According to GGA-PBEsol, tetragonal ordered Ta<sub>0.5</sub>Nb<sub>0.5</sub>Co<sub>4</sub>Cu in #115 (2 + 2 superlattice) has an average volume per atom of 11 Å3/atom.
At the WC level, monoclinic ordered AgAuSn<sub>0.5</sub>Ge<sub>0.5</sub>O<sub>2</sub> in #5 (1 + 1 superlattice) shows an electron effective mass of 0.55 mₑ.
At the GGA-PBEsol level, Ru2Co2Cu2AlGa in P4mm (1 + 1 superlattice) shows an average volume per atom of 12 Å3/atom.
According to r²SCAN+rVV10, rhombohedral NbTaCo<sub>3</sub>Ir in #160 has a magnetic moment of 0.8 μ_B/atom.
According to r²SCAN, Cu2InAlS2TeSe in P1 (3 + 3 superlattice) has an average volume per atom of 23 Å3/atom.
At the GGA-PBEsol level, monoclinic BiSbNb<sub>2</sub>O<sub>8</sub> in #8 (1 + 1 superlattice) shows an average volume per atom of 14 Å3/atom.
At the HSE level, tetragonal aluminium monosulfide (AlS) in #139 shows a calculated VBM–CBM gap of 1.2 eV.
At the r²SCAN level, cubic Fe<sub>2</sub>CoGe in #216 shows a formation energy from the elements of -0.1 eV/atom.
According to r²SCAN-L, hexagonal tungstia (WO<sub>3</sub>) in #173 has an average volume per atom of 12 Å3/atom. Experiment gives WO3 (P21/c) a volume of 13.24 Å³/atom (diffraction).
At the GGA-PBEsol level, monoclinic ordered CaHf<sub>0.5</sub>Ti<sub>0.5</sub>Sb<sub>2</sub> in #10 (1 + 1 superlattice) shows an average DOS within approximately ±0.4 eV of the Fermi level of 0.393 states/eV per atom.
At the GGA-PBEsol level, IrSnPb in P4/mmm (2 + 2 superlattice) shows an average DOS within approximately ±0.4 eV of the Fermi level of 0.451 states/eV per atom.
According to GGA-PBEsol, MoNi3 in P4/mmm has an average DOS within approximately ±0.4 eV of the Fermi level of 1.507 states/eV per atom.
At the TM level, tetragonal CaRhO in #131 (remark: doubtful: it includes the strain energy of another functional's geometry) shows a formation energy from the elements of -1.2 eV/atom.
At the GGA-PBEsol level, orthorhombic CaNiPdGeSi in #28 (2 + 2 superlattice) shows an average volume per atom of 17 Å3/atom.
At the r²SCAN level, tetragonal ordered Sr<sub>0.5</sub>Ca<sub>0.5</sub>RhO in #115 (1 + 1 superlattice) shows an average DOS within approximately ±0.4 eV of the Fermi level of 0.714 states/eV per atom.
At the r²SCAN level, hexagonal AuIn in #194 shows an elastic tensor component C<sub>33</sub> of 125.2 GPa, an elastic tensor component C<sub>44</sub> of 35.15 GPa and a Poisson's ratio (Voigt–Reuss–Hill average) of 0.437.